DFT results

CdLa₃O in Pm3̄m; WC (remark: without LO-TO splitting); maximum zone-center phonon frequency (no LO-TO splitting): 363 1/cm
LuIr₄Au in F4̄3m; hybrid DFT (HSE06) (remark: without LO-TO splitting); maximum zone-center phonon frequency (no LO-TO splitting): 244 1/cm
ScAlO3 in P21/m; hybrid DFT (HSE06) (remark: without LO-TO splitting); maximum zone-center phonon frequency (no LO-TO splitting): 817 1/cm
MgHgTe₂ in P3m1, at 2 GPa; DFT (PBEsol) (remark: without LO-TO splitting); maximum zone-center phonon frequency (no LO-TO splitting): 263 1/cm
TiNiGe in Pnma, +2% uniaxial strain along [010], other dimensions held; MACE-MPA-0 (machine-learned potential) (remark: without LO-TO splitting); maximum zone-center phonon frequency (no LO-TO splitting): 269 1/cm
VNiGa in I4mm; MACE-MPA-0 (machine-learned potential) (remark: without LO-TO splitting); maximum zone-center phonon frequency (no LO-TO splitting): 243 1/cm
ZrMo₃N₂ in Amm2; DFT (r2SCAN) (remark: without LO-TO splitting); maximum zone-center phonon frequency (no LO-TO splitting): 676 1/cm
Ti₃Ta₂NbFe₃Ru₃ in Cmm2; DFT (PBEsol) (remark: without LO-TO splitting); maximum zone-center phonon frequency (no LO-TO splitting): 320 1/cm
SnPb₃CGe₃ in P3m1; DFT (r2SCAN) (remark: without LO-TO splitting); maximum zone-center phonon frequency (no LO-TO splitting): 454 1/cm
magnesium monosulfide in P6₃mc, started as P63mc; PET-OMAD-S (machine-learned potential) (remark: without LO-TO splitting); maximum zone-center phonon frequency (no LO-TO splitting): 403 1/cm; vs measured: MgS (Fm-3m): highest zone-centre phonon = 240 cm⁻¹ (infrared spectroscopy)
PtNi₄ in I4/m, -4.5% uniaxial strain along [110], other dimensions held; DFT (PBEsol) (remark: without LO-TO splitting); maximum zone-center phonon frequency (no LO-TO splitting): 308 1/cm
Ti₃RuCd₂ in P4/mmm; PET-OMat-S (machine-learned potential) (remark: without LO-TO splitting); maximum zone-center phonon frequency (no LO-TO splitting): 291 1/cm
beryllium monosulfide in P4₂/mnm; DFT (PBEsol) (remark: without LO-TO splitting); maximum zone-center phonon frequency (no LO-TO splitting): 631 1/cm
potassium azide in R3̄m, +6.75% shear strain between [1-100] and [11-20]; DFT (PBEsol) (remark: without LO-TO splitting); maximum zone-center phonon frequency (no LO-TO splitting): 2134 1/cm; vs measured: unstrained KN3 (I4/mcm): highest zone-centre phonon = 2030 cm⁻¹ (powder, IR spectroscopy)
AlAg₂InO₄ in P3̄m1; PET-OMAD-S+D3(BJ) (machine-learned potential) (remark: without LO-TO splitting); maximum zone-center phonon frequency (no LO-TO splitting): 694 1/cm
Rb₂ZrCl₂I₄ in C2/m; PET-OMAD-S (machine-learned potential) (remark: without LO-TO splitting); maximum zone-center phonon frequency (no LO-TO splitting): 308 1/cm
YIr in P6₃/mmc; PET-OMat-S (machine-learned potential) (remark: without LO-TO splitting); maximum zone-center phonon frequency (no LO-TO splitting): 189 1/cm
TiMoReS₆ in Cm, at 4.5 GPa; rVV10 (remark: without LO-TO splitting); maximum zone-center phonon frequency (no LO-TO splitting): 414 1/cm
BeZn₃O₄ in I4̄2m, at 2.5 GPa; DFT (PBEsol) (remark: without LO-TO splitting); maximum zone-center phonon frequency (no LO-TO splitting): 690 1/cm
Ga₄NAs₃ in Pmm2; DFT (r2SCAN) (remark: without LO-TO splitting); maximum zone-center phonon frequency (no LO-TO splitting): 545 1/cm
MgAs₂O₆ in P3̄1m, -0.8% uniaxial strain along [11-20]; DFT (PBEsol) (remark: without LO-TO splitting); maximum zone-center phonon frequency (no LO-TO splitting): 729 1/cm
Mn₃FeNi₂ in P4/mmm; DFT (PBEsol) (remark: doubtful: it relaxed to a cell whose proportions differ from the given one's by over 8%; without LO-TO splitting); maximum zone-center phonon frequency (no LO-TO splitting): 291 1/cm
TiZn₂Si in P4/mmm; HSEsol (remark: without LO-TO splitting); maximum zone-center phonon frequency (no LO-TO splitting): 347 1/cm
Hf₃NbCN₃ in Pmmm; hybrid DFT (HSE06) (remark: without LO-TO splitting); maximum zone-center phonon frequency (no LO-TO splitting): 629 1/cm
triiron tetraselenide in Fd3̄m; DFT (r2SCAN) (remark: not the ground state; doubtful; without LO-TO splitting); maximum zone-center phonon frequency (no LO-TO splitting): 252 1/cm
Cs₃Au₂I in Immm, on the lattice of Cs3Au2Br; DFT (PBEsol) (remark: without LO-TO splitting); maximum zone-center phonon frequency (no LO-TO splitting): 103 1/cm
CaPbTe2 in R-3m; PET-OMat-S (machine-learned potential) (remark: without LO-TO splitting); maximum zone-center phonon frequency (no LO-TO splitting): 168 1/cm
zinc-blende mercury(II) selenide in F4̄3m; DFT (PBEsol) (remark: without LO-TO splitting); maximum zone-center phonon frequency (no LO-TO splitting): 124 1/cm; vs measured: highest zone-centre phonon = 133 cm⁻¹ (90 K, Raman scattering)
TiCu₂Al in Fm3̄m; DFT (r2SCAN) (remark: without LO-TO splitting); maximum zone-center phonon frequency (no LO-TO splitting): 298 1/cm
Mg₃Zn₂Se₅ in I4̄m2; PET-MAD-S 1.6 (machine-learned potential) (remark: without LO-TO splitting); maximum zone-center phonon frequency (no LO-TO splitting): 344 1/cm
Ba₂SH₂ in P3̄m1, at 3 GPa; DFT (PBEsol) (remark: without LO-TO splitting); maximum zone-center phonon frequency (no LO-TO splitting): 796 1/cm
CdZn₃S₃Se in R3m; PET-OMat-S+D3(BJ) (machine-learned potential) (remark: without LO-TO splitting); maximum zone-center phonon frequency (no LO-TO splitting): 309 1/cm